Q: What does DFT-PBEsol give for Pb2ZrTiO6 in P4mm?
A: The m_e* is 0.90 m_0.

Task: estimate the PET-MAD-S 1.6 (machine-learned potential) result for BiTe in R-3m (remark: doubtful: it relaxed to a cell whose proportions differ from the given one's by over 8%).
Answer: volume 33.6 Å^3/atom
Measurements on BiTe (P-3m1) find a volume of 33.89 Å³/atom (diffraction).